Calculated properties

According to r2SCAN+rVV10, the potassium fluoride KF3 in Pnnm has a ΔE_f of -1.60 eV atom⁻¹.
At the r²SCAN level, NaLaS2 in R-3m shows a volume of 25.6 Å^3/atom.
At the r²SCAN level, LiLa2Sn4 intermetallic in Amm2 shows a Drude plasma frequency calculated with r2SCAN of 3.43 eV, a r2SCAN resistivity of a square wire of width 8 nm at 300 K of 49.9 μΩ·cm, a r2SCAN electron-phonon resistivity at 77 K in the Ziman approximation of 7.94 μΩ·cm, a temperature coefficient of the phonon-limited resistivity at 300 K in r2SCAN of 0.345 % per K, a Drude momentum relaxation time at T = 300 K calculated with r²SCAN of 10.9 fs and an electrical resistivity anisotropy ratio (max/min) of 5.90.
According to r²SCAN, CsBa3Ge4 in Pmm2 has a theoretical E_g of 0.00 eV.
When BaIr2P2 (I4/mmm) is measured, the volume is 19.58 Å³/atom (diffraction). According to GGA-PBE, the barium iridium phosphide BaIr2P2 in I4/mmm (compare: structure) has a volume per atom (PBE) of 20.19 Å^3/atom and an energy of formation calculated with the PBE functional of -0.867 eV atom⁻¹.
According to Boltzmann equation in PET-MAD, on a structure that the potential relaxed and DFT didn't, RbLaF4 in P4/mmm (temperature: 300) has an off-diagonal share of the lattice thermal conductivity at 300 K in an MLIP-based BTE calculation of 6 % and a proportion of heat-carrying phonon scattering due to 4-phonon interactions at 300 K (Peierls-Boltzmann equation, machine-learning force field) of 9 %.
At the HSE level, the sodium gold bromide NaAuBr2 in Pmmn shows a volume of 31.8 Å^3/atom.
According to GGA-PBEsol, Ba3Mg3CuHg2 in P-62m has a theoretical E_g of 0.00 eV.
At the r2SCAN+rVV10 level, the magnesium manganese bromide MgMnBr5 in P1 shows a largest atom-resolved magnetic moment of 3.75 μB, a μ_0M of 0.00 T and an E(lowest non-FM order) − E(FM) of -17 meV per magnetic atom.
According to r²SCAN, the titanium technetium silicide TiTc2Si in Fm-3m has a crystal density of 8.22 g/cm^3, an energy above the convex hull of competing phases of 110 meV atom⁻¹, an atomization energy per atom of 6.06 eV atom⁻¹ and an electronic DOS g(E_F) of 0.95 per eV per atom.
At the r2SCAN+rVV10 level, WSb2O6 in P21/c shows a minimum optical phonon frequency at q = 0 of -195 cm⁻¹ and a highest optical phonon frequency for q → 0 including the nonanalytic term of 969 cm⁻¹.
At the r²SCAN level, Zr2CAs in P63/mmc shows a net spin moment of 0.00 μ_B/atom.